Simulation summary

compound; symmetry; case; theory; computed bandgap [eV]; observed
WNbSe4; C2/m; -; GFN1-xTB (tight binding); 0.00; -
MgSn3O4; Amm2; -; GW (G0W0@PBE); 1.62; -
AlTlZnO4; R3m; -; LDA (VWN); 0.80; -
orthorhombic lanthanum yttrium oxide; -; optimized starting from the Pna2_1 phase; HSE06@PBE; 7.11; -
Ga2AlBP4; Pm; -3% biaxial strain in the (001) plane; HSE06@PBE; 0.93; -
AlGaSb2; P3m1; -; PBE0@PBE; 1.40; -
SnZrHf2S8; I-42m; -; HSE06@PBE; 1.98; -
PbF2; Fm-3m; -; GW (G0W0@PBE); 6.26; band gap 5.0 eV (cubic)
SrHg; Pm-3m; on the lattice of CaHg; PBE+D3; 0.00; -
anatase titania; I4_1/amd; at 10 GPa; DFT (PBEsol); 1.93; TiO2 (anatase, I41/amd) at ambient pressure: band gap 3.2 eV
Ge3Si3N8; Imm2; -; hybrid DFT (HSE06); 3.33; -
SnRb4S4; P-43m; -; rSCAN; 2.32; -